{"formula": "InPS4", "sg": "#82", "case": "neutral In monovacancy (VIn), 30 atoms/cell", "xc": "PBEsol+D3(BJ)", "calculated widest gap in the density of states around EF [eV]": 0.977, "calculated energy gap between occupied and unoccupied states [eV]": 0.180, "measured": "undoped InPS4 (I-4): band gap = 3.44 eV"}
{"formula": "cubic perovskite CsCdF3", "sg": "#221", "xc": "HSE06+D3(BJ)", "calculated widest gap in the density of states around EF [eV]": 5.396, "calculated energy gap between occupied and unoccupied states [eV]": 5.396}
{"formula": "Al3P2As", "sg": "#156", "xc": "PBE0", "calculated widest gap in the density of states around EF [eV]": 2.784, "calculated energy gap between occupied and unoccupied states [eV]": 2.784}
{"formula": "GeSiC2", "sg": "R3m", "case": "neutral C-on-Si antisite, 28-atom cell", "xc": "HSE06@PBE", "calculated widest gap in the density of states around EF [eV]": 2.244, "calculated energy gap between occupied and unoccupied states [eV]": 2.244}
{"formula": "MnS (manganese sulfide)", "sg": "#166", "case": "Se at the S position (SeS), 1-in-14 replacement", "xc": "DFT-HSE06", "calculated widest gap in the density of states around EF [eV]": 2.559, "calculated energy gap between occupied and unoccupied states [eV]": 2.559, "total spin moment per cell [μ_B]": 0.000, "max. atomic spin moment ms [μ_B]": 4.387}
{"formula": "W4Se5S3", "sg": "#8", "case": "neutral S on the W site (SW) (site 4 of 4), 24 atoms/cell", "xc": "DFT (LDA)", "calculated widest gap in the density of states around EF [eV]": 0.237, "calculated energy gap between occupied and unoccupied states [eV]": 0.000}
{"formula": "YSc3AlN5", "sg": "Cm", "xc": "HSEsol", "calculated widest gap in the density of states around EF [eV]": 1.194, "calculated energy gap between occupied and unoccupied states [eV]": 1.194}
{"formula": "Ga3Al3P5As", "sg": "P1", "case": "neutral P vacancy (site 2 of 5), 24-atom cell", "xc": "HSEsol", "calculated widest gap in the density of states around EF [eV]": 0.342, "calculated energy gap between occupied and unoccupied states [eV]": 0.000}
{"formula": "CsRbMnF6 (cesium rubidium manganese fluoride)", "sg": "#216", "xc": "DFT (LDA)", "calculated widest gap in the density of states around EF [eV]": 2.537, "calculated energy gap between occupied and unoccupied states [eV]": 2.537}
{"formula": "Ba2Sr2MoRuO8", "sg": "#38", "case": "neutral Ba monovacancy (VBa) (site 1 of 2), 28 atoms/cell", "xc": "HSE03", "remark": "doubtful", "calculated widest gap in the density of states around EF [eV]": 0.643}
{"formula": "Sc4YN5 (scandium yttrium nitride)", "sg": "#12", "case": "neutral N monovacancy (VN) (next to 4 Sc and 2 Y), 50 atoms/cell", "xc": "DFT-r2SCAN", "calculated widest gap in the density of states around EF [eV]": 0.672, "calculated energy gap between occupied and unoccupied states [eV]": 0.000}
{"formula": "InBr", "sg": "Cmcm", "case": "Cl substituting for Br, 1 in 12", "xc": "r2SCAN+rVV10", "calculated widest gap in the density of states around EF [eV]": 1.041, "calculated energy gap between occupied and unoccupied states [eV]": 1.041, "measured": "InBr (Cmcm): band gap = 2.13 eV (an indirect exciton gap, at 2 K, by wavelength-modulated absorption, on a single crystal)"}
{"formula": "HgZn4Te5", "sg": "Cm", "xc": "PBE0@PBE", "calculated widest gap in the density of states around EF [eV]": 1.742, "calculated energy gap between occupied and unoccupied states [eV]": 1.742}
{"formula": "Mg4Zn3O7 (magnesium zinc oxide)", "sg": "#8", "case": "neutral O monovacancy (VO) (site 1 of 7), 28 atoms/cell", "xc": "HSE06@PBE", "calculated widest gap in the density of states around EF [eV]": 2.798, "calculated energy gap between occupied and unoccupied states [eV]": 2.798}
{"formula": "α-PbO2-type GeO2", "sg": "Pbcn", "case": "Ag substituting for Ge, 12.5% Ag", "xc": "r2SCAN+rVV10", "calculated widest gap in the density of states around EF [eV]": 1.326, "calculated energy gap between occupied and unoccupied states [eV]": 0.082, "measured": "undoped GeO2 (rutile, P42/mnm): band gap = 4.68 eV"}
{"formula": "Mg2In3AlO8 (magnesium indium aluminum oxide)", "sg": "#166", "case": "neutral In monovacancy (VIn), 28 atoms/cell", "xc": "DFT-HSE06", "calculated widest gap in the density of states around EF [eV]": 2.293, "calculated energy gap between occupied and unoccupied states [eV]": 0.000, "total spin moment per cell [μ_B]": 3, "max. atomic spin moment ms [μ_B]": 0.476}
{"formula": "Zn2HfSnO6 (zinc hafnium tin oxide)", "sg": "#146", "xc": "DFT-PBE", "calculated widest gap in the density of states around EF [eV]": 2.494, "calculated energy gap between occupied and unoccupied states [eV]": 2.494}
{"formula": "rock-salt PbSe", "case": "I at the Se position (ISe), with 25% iodine", "xc": "DFT (LDA)", "calculated widest gap in the density of states around EF [eV]": 0.298, "calculated energy gap between occupied and unoccupied states [eV]": 0.000, "measured": "undoped PbSe (cubic, Fm-3m): band gap = 0.27 eV (300 K)"}
{"formula": "In2PO5", "sg": "#2", "xc": "PBE0@PBE", "calculated widest gap in the density of states around EF [eV]": 3.954, "calculated energy gap between occupied and unoccupied states [eV]": 3.954}
{"formula": "CdHgS2 (cadmium mercury sulfide)", "sg": "#8", "case": "Bi at the Cd position (BiCd) (site 2 of 2), with 25% bismuth", "xc": "DFT-PBEsol", "calculated widest gap in the density of states around EF [eV]": 0.734, "calculated energy gap between occupied and unoccupied states [eV]": 0.000}
{"formula": "MgHgZn3S5 (magnesium mercury zinc sulfide)", "sg": "#8", "case": "neutral Zn monovacancy (VZn) (site 3 of 3), 30 atoms/cell", "xc": "DFT-PBE", "remark": "doubtful: the moment doesn't fit the electron count, so bands are partly filled on this k-mesh", "calculated widest gap in the density of states around EF [eV]": 1.236, "calculated energy gap between occupied and unoccupied states [eV]": 0.000}
{"formula": "Ge3Si3N8", "sg": "#6", "xc": "DFT (LDA)", "calculated widest gap in the density of states around EF [eV]": 3.338, "calculated energy gap between occupied and unoccupied states [eV]": 3.338}
{"formula": "InAlPAs", "sg": "#156", "case": "S at the P position (SP), 1-in-9 replacement", "xc": "PBE0", "calculated widest gap in the density of states around EF [eV]": 0.896, "calculated energy gap between occupied and unoccupied states [eV]": 0.485, "total spin moment per cell [μ_B]": 1, "max. atomic spin moment ms [μ_B]": 0.038}
{"formula": "LuAsO4", "sg": "I41/amd", "case": "Mo substituting for As, 1 in 8", "xc": "PBE0", "calculated widest gap in the density of states around EF [eV]": 3.429, "calculated energy gap between occupied and unoccupied states [eV]": 2.662, "total spin moment per cell [μ_B]": 1, "max. atomic spin moment ms [μ_B]": 0.435}
{"formula": "PbSnF4", "sg": "C2221", "xc": "DFT-HSE06", "calculated widest gap in the density of states around EF [eV]": 4.229, "calculated energy gap between occupied and unoccupied states [eV]": 4.229, "measured": "PbSnF4 (fluorite, Fm-3m): band gap = 3.5 eV (quenched to room temperature)"}
{"formula": "MgGeCS", "sg": "#25", "case": "neutral S on the Ge site (SGe), 32 atoms/cell", "xc": "DFT-PBEsol", "calculated widest gap in the density of states around EF [eV]": 0.472, "calculated energy gap between occupied and unoccupied states [eV]": 0.472}
{"formula": "Rh2O3(III)-type In2O3", "case": "Zn at the In position (ZnIn) (site 1 of 2), 1-in-16 replacement", "xc": "optB88-vdW", "remark": "doubtful: a missing or small moment may come from starting with too little spin, or none", "calculated widest gap in the density of states around EF [eV]": 0.788, "measured": "undoped In2O3 (bixbyite, Ia-3): band gap = 2.93 eV"}
{"formula": "MgZnSi2O6", "sg": "#146", "case": "vanadium at the Si position (site 1 of 2), with 7.14% vanadium", "xc": "HSE03", "remark": "doubtful", "calculated widest gap in the density of states around EF [eV]": 2.988}
{"formula": "Ni3Zn2O8", "sg": "P63mc", "case": "neutral Ni-on-Zn antisite (6-fold site), 26-atom cell", "xc": "DFT-r2SCAN", "calculated widest gap in the density of states around EF [eV]": 0.261, "calculated energy gap between occupied and unoccupied states [eV]": 0.261}
{"formula": "ScInGaAlO6", "sg": "#146", "case": "neutral In on the Ga site (InGa), 40 atoms/cell", "xc": "HSE03", "calculated widest gap in the density of states around EF [eV]": 4.463, "calculated energy gap between occupied and unoccupied states [eV]": 4.463}
{"formula": "Sc2AlN3 (scandium aluminum nitride)", "sg": "#12", "case": "neutral H interstitial (H_{i}), 36 atoms/cell", "xc": "DFT (LDA)", "calculated widest gap in the density of states around EF [eV]": 0.242, "calculated energy gap between occupied and unoccupied states [eV]": 0.000}
{"formula": "InGa3N4", "sg": "P3m1", "case": "neutral H interstitial, 32-atom cell", "xc": "LAK", "calculated widest gap in the density of states around EF [eV]": 1.355, "calculated energy gap between occupied and unoccupied states [eV]": 0.000, "measured": "In0.25Ga0.75N (alloy, wurtzite, P63mc): band gap = 2.71 eV (film, spectroscopic ellipsometry)"}